Computed values

r2SCAN+U gives CrMgRb$_2$F$_6$ (space group Cmmm) a calculated density of 4.20 g/cm^3.

PBE predicts that aluminum antimonate (space group I4$_1$md) has a net spin moment of 0.00 μB/atom.

PBE predicts that Na3YCl6 (space group R-3) has a V/N of 28.1 Å³/atom. In the lab, Na3YCl6 (P21/c) shows a volume of 25.23 Å³/atom (293 K, diffraction).

r2SCAN+rVV10 predicts that Pt$_2$TlS$_3$ (space group P-3m1) has an elastic shear modulus of 25 GPa and an E of 63 GPa.

HSE06 gives Bi$_2$BaLi$_4$ (space group R-3m) a ΔH$_f$ of -0.80 eV atom⁻¹.

r2SCAN+U+rVV10 gives cesium tetrachlorochromate(II) (space group Cmce) (remark: the magnetic order is undecided) a largest atomic magnetic moment of 3.47 Bohr magnetons, a volume magnetization μ$_{0M}$ of 0.21 T and a lowest energy among non-FM spin configurations, referenced to FM of 0.0 meV per magnetic atom.

r²SCAN gives VPdAs (space group Pnma) a ΔH$_f$ of -0.45 eV atom⁻¹.

DD-RSH-CAM with spin-orbit coupling predicts that LiGe$_2$N$_3$ (space group Cmc2$_1$) has a calculated electronic band gap of 5.07 eV. Measurements on it find a band gap of 3.9 eV (powder, diffuse reflectance).

r²SCAN gives PbSnAs2 (space group P3m1) a calculated density of 6.57 g/cm^3, an E$_{hull}$ (compound itself excluded from the hull) of 82 meV/atom, an E$_{coh}$ of 2.95 eV atom⁻¹ and a D(E$_F$) of 0.12 per eV per atom.

r2SCAN+U predicts that SnMnNiO$_4$ (space group Imma) has a V/N of 12.1 Å³/atom.

optB86b-vdW gives OsSeI (space group P2$_1$/c) a net spin moment of 0.00 μB/atom.

PBE predicts that ZnGd$_2$S$_4$ (space group P2$_1$) has a largest atomic magnetic moment of 6.89 Bohr magnetons, a volume magnetization μ$_{0M}$ of 0.00 T and a lowest energy among non-FM spin configurations, referenced to FM of -2.9 meV per magnetic atom.

r2SCAN+U predicts that VMnCoO$_4$ (space group Cm) has a V/N of 10.8 Å³/atom.

PBE predicts that SnPt$_5$ (space group Cmmm) has an elastic shear modulus of 41.1 GPa and an E of 116 GPa.

a Pourbaix diagram (r2SCAN+rVV10, with tabulated energies of ions and oxides) predicts that BiSrO$_2$Cl (space group Cmmm) (pH: 7) has an aqueous decomposition free energy ΔG$_{pbx}$ at 0.7 V and pH 7 of 0.26 eV atom⁻¹, a proportion of atoms other than O and H forming aqueous or gaseous species at 0.7 V and pH 7 of 56 % and a PBR based on oxygen-containing solid products (pH 7, 0.7 V) of 0.5.

r2SCANh gives O3-lithium chromium oxide an energy gap at the r²SCANh level of 4.41 eV and an E$_g$,dir − E$_g$ (r2SCANh) of 0.01 eV.